Simulation summary

Compound, Symmetry, System, Theory, Remark, Result, measured
VBaSbO6, #149, -, WC, doubtful: it includes the strain energy of another functional's geometry, formation energy from the elements -2.2 eV per atom, -
Ba2YInAg2S2Se4, C2/m, +0.75% uniaxial strain along [100], HSE, -, average volume per atom 26 Å³/atom, -
ordered GaAs0.5Sb0.5, #160, under biaxial strain of +1% in the (10-10) plane, DFT-LDA, -, DOS within ~0.2 eV of EF 0.032 states/eV per atom, -
Cu2GaLaCa2Se6, #6, -, SevenNet-l3i5 (machine-learned potential), without LO-TO splitting, ω_max(Γ) 190 1/cm, -
RhIn2, Fmmm, -, GGA-PBEsol, doubtful: it relaxed to a cell whose proportions differ from the given one's by over 8%, DOS within ~0.4 eV of EF 0.510 states/eV per atom; GH 42.18 GPa; E_VRH 111.9 GPa; total energy with respect to the Fm-3m structure -7.75 meV atom⁻¹; Poisson's ratio (Hill) 0.326; aggregate compressional wave velocity VP 4.296 km/s, -
AlRuZr4C2, #187, -, PET-MAD-S 1.6 (machine-learned potential), -, lowest optical phonon frequency at Γ (imaginary shown as negative) 59.31 1/cm, -
VCuO3, #204, under biaxial strain of -3% in the (001) plane, PBEsol+DMFT, -, largest long-lived d-shell local moment in the paramagnetic state 0.604 μB; maximum instantaneous local moment of a d shell 1.529 μB; quasiparticle mass renormalization 2.914, -
Au6PtAg, #139, cell parameters taken from MgPtAu6, r2SCAN+rVV10, -, computed band-gap energy 0.0 eV, -
VLiC2O6, #148, -, GGA-PBEsol, -, transverse wave speed cT in a polycrystalline solid 3.663 km/s; Debye characteristic temperature from elastic data 580.1 K, -
ordered Mg0.25Cd0.5Hg0.25S, #121, -, MN15, -, computed lowest direct band-gap energy E_dir 3.452 eV; median of the energy distribution of optical transitions 8.298 eV, -
LiZrCoSi, F-43m, -, GGA-PBEsol, -, mh* (harmonic average over directions) 1.238 m_0; GH 91.22 GPa; E_VRH 228.1 GPa; elastic stiffness c11 259.2 GPa; elastic stiffness c12 98.77 GPa, -
C4H12Si, Pnma, -, HSE06+D3(BJ), -, computed lowest direct band-gap energy E_dir 7.209 eV; mh* (harmonic average over directions) 2.133 m_0, -
alpha-Cu2BaSe2, -, -, HSE, -, computed band-gap energy 1.8 eV, "band gap 1.8 eV (powder, 295 K, diffuse reflectance)"
Zn3Mg4O7, #166, "ordering with R-3m symmetry, 29% of pairs unlike", BLYP, -, computed lowest direct band-gap energy E_dir 2.275 eV, -
AuSnBi, P-43m, -, WC, doubtful, DOS within ~0.4 eV of EF 0.509 states/eV per atom, -
ScRbTe2, #194, -, DFT-LDA, -, electron effective mass m* 0.54 m_0, -
HfTe2I2, P-1, -, HSE06+D3, -, mass density 6.432 g/cm³; nearest-neighbor distance averaged over all atoms 2.824 Å; unit cell dimension a 7.325 Å; lattice parameter b 7.579 Å; c 8.002 Å; d_avg (Te site to first-shell neighbours) 2.681 Å, -
In4GeSb2Se, #121, -, DFT-LDA, -, formation energy from the elements -0.1 eV per atom, -
TaHfO4, #129, -, GGA-PBEsol, -, formation energy from the elements -3.0 eV per atom, -
Co2AlTi, #123, -, SevenNet-l3i5 (machine-learned potential), -, elastic stiffness c44 69.64 GPa; Poisson's ratio (Hill) 0.361; aggregate compressional wave velocity VP 6.435 km/s; transverse wave speed cT in a polycrystalline solid 2.997 km/s; Debye characteristic temperature from elastic data 435.9 K, -
C10H10Cl2HgN6O2, #2, -, rVV10, -, average volume per atom 11 Å³/atom, "volume 11.54 Å³/atom (298 K, diffraction)"
NpCuPO, P4/nmm, -, GGA-PBEsol, -, net magnetization 0.8 μB/atom, -
Ni3Fe7, #12, +2% axial strain along [001] at fixed cross-section, MACE-MPA-0 (machine-learned potential), -, strain energy per atom 3.365 meV atom⁻¹; uniaxial stress σ (positive in tension) 4.548 GPa, -
Ga3In3PSb5, #6, +0.8% strain applied along the [001] axis, r²SCAN, -, longest Ga–X distance (X = first-shell neighbor) 2.696 Å; mean lateral strain ε_lat -0.163 %, -
double perovskite SmNaCs2Cl6, -, P = 8 GPa, GGA-PBEsol, -, DOS within ~0.2 eV of EF 1.053 states/eV per atom; spin polarization ratio near the Fermi energy 100 %; largest local magnetic moment (spin contribution) 5.016 μB, -
SrAuO2, C2/m, "-1.5% uniaxial strain along [010], other dimensions held", GGA-PBEsol, doubtful, mh* (harmonic average over directions) 1.332 m_0, -
WC-type niobium nitride, -, +4.5% shear deformation between [0001] and [11-20], TASK, -, DOS within ~0.2 eV of EF 0.080 states/eV per atom, -
C4H16Cl6N2Pt, #71, -0.8% strain applied along the [100] axis, r2SCAN+D3(BJ), -, computed lowest direct band-gap energy E_dir 2.451 eV, -
vanadium digermanide, #180, -, AM05, doubtful: it includes the strain energy of another functional's geometry, formation energy from the elements -0.3 eV per atom, -
W3NbS7Se, #156, under biaxial strain of +0.75% in the (0001) plane, rev-vdW-DF2, -, DOS within ~0.4 eV of EF 0.214 states/eV per atom; strain energy per atom 1.478 meV atom⁻¹; avg. in-plane stress (+ = tension) 1.916 GPa, -
Sb3Te4, #166, -, r2SCAN+D4, -, DOS within ~0.2 eV of EF 0.491 states/eV per atom, -
In2B2NAs3, #38, P = 9 GPa, HSEsol, -, average volume per atom 15 Å³/atom, -